Simulation summary

[RPBE] B1 LiH: static relative permittivity = 15.5 [observed: static permittivity 13.2 (298 K, 6Li isotope)]
[B3LYP] zabuyelite (Li2CO3) (No. 15): static relative permittivity = 5.2 [observed: static permittivity 4.9 (291 K, at 0.2 MHz)]
[r2SCAN+rVV10] cubic ZnS: static relative permittivity = 8.4 [observed: static permittivity 8.3 (sphalerite, mineral)]
[r2SCAN+D4] BaLa2ZnO5 (No. 140): static relative permittivity = 29.9 [observed: static permittivity 20.3 (ceramic, microwave frequency)]
[BLYP] c-BN: static relative permittivity = 7.0 [observed: static permittivity 7.1 (zincblende)]
[r2SCAN+D3] cubic Mg2Ge: static relative permittivity = 18.9 [observed: static permittivity 21.7]
[r2SCANh] scheelite-type NaIO4 (I41/a): static relative permittivity = 7.9 [observed: static permittivity 6.3 (scheelite structure, polycrystal, 298 K)]
[PBE0] gamma-CuCl: static relative permittivity = 6.5 [observed: static permittivity 7.9 (γ)]
[r2SCAN+U, with PBEsol+U's ε∞] inverse spinel CuFe2O4 (Imma): static relative permittivity = 16.6 [observed: CuFe2O4 (phase not stated): static permittivity 9.24 (polycrystal, real part at 4.55 GHz)]
[PBE] dolomite CaMg(CO3)2: static relative permittivity = 8.1 [observed: static permittivity 6.8 (dolomite, at GHz frequency)]
[RPBE] thortveitite-type Mn2P2O7: static relative permittivity = 18.6 [observed: static permittivity 7.34 (powder, microwave dielectric measurement)]
[HSE06+D3] Ba2ZnWO6 (No. 225): static relative permittivity = 28.1 [observed: static permittivity 28.1 (ceramic, at 8 GHz, sintered at 1340 C)]
[PBE0] alpha-LiZnPO4: static relative permittivity = 5.5
[r2SCAN+D3] Ba3V4O13 (C2/c): static relative permittivity = 9.6 [observed: static permittivity 9.6 (polycrystal, microwave dielectric measurement)]
[RPBE] monoclinic LaPO4: static relative permittivity = 15.3 [observed: static permittivity 11.1 (ceramic, microwave frequency)]
[r2SCAN+D3] rock salt LiCl: static relative permittivity = 10.7 [observed: static permittivity 11.1]
[r2SCAN] phenakite-type Li2MoO4: static relative permittivity = 5.3 [observed: static permittivity 5.61 (ceramic, microwave, cold sintered, 95.7% dense)]
[B3LYP] ZnAl2O4 spinel: static relative permittivity = 8.9 [observed: static permittivity 8.5 (microwave dielectric measurement)]
[r2SCAN, with HSE06's ε∞] α-Cr2O3: static relative permittivity = 10.3 [observed: static permittivity 12]
[PBE] wolframite-type MgMoO4: static relative permittivity = 16.1 [observed: MgMoO4 (C2/m): static permittivity 7 (polycrystal, microwave measurement)]
[r2SCAN+D4] B1 AgBr: static relative permittivity = 11.6 [observed: static permittivity 13.1 (rock-salt, at 1 MHz)]
[PBE0] perovskite RbMnF3 (Pm-3m): static relative permittivity = 8.6 [observed: static permittivity 7.1 (single crystal, infrared reflectivity at room temperature)]
[r2SCANh] beryllonite (NaBePO4): static relative permittivity = 6.3
[r2SCAN0] 8H hexagonal perovskite LiBa4Ta3O12: static relative permittivity = 32.8 [observed: LiBa4Ta3O12 (8H): static permittivity 28 (polycrystal, 298 K)]
[LDA] cassiterite (SnO2): static relative permittivity = 12.0 [observed: static permittivity 14 (cassiterite, natural mineral grains)]
[HSE06+D3] Na3AlF6 (No. 14): static relative permittivity = 6.0 [observed: static permittivity 8.1 (cryolite)]
[revPBE] InI (Cmcm) (remark: it relaxed far from the starting structure): static relative permittivity = 26.3 [observed: static permittivity 26 (orthorhombic, 298 K)]
[HSEsol] cubic InAs (No. 216): static relative permittivity = 14.7 [observed: static permittivity 14.5 (zincblende, 300 K)]
[revPBE] chalcocyanite (CuSO4) (remark: it relaxed far from the starting structure): static relative permittivity = 10.5 [observed: static permittivity 10.3 (293 K, anhydrous)]
[r2SCAN] Ba3ZnSb2O9 (P63/mmc): static relative permittivity = 19.8 [observed: static permittivity 13 (ceramic, at 7.7 GHz)]
[PBEsol] wurtzite GaN (No. 186): static relative permittivity = 10.5 [observed: static permittivity 9 (wurtzite)]
[BLYP] ZnCr2O4 (Fd-3m): static relative permittivity = 11.7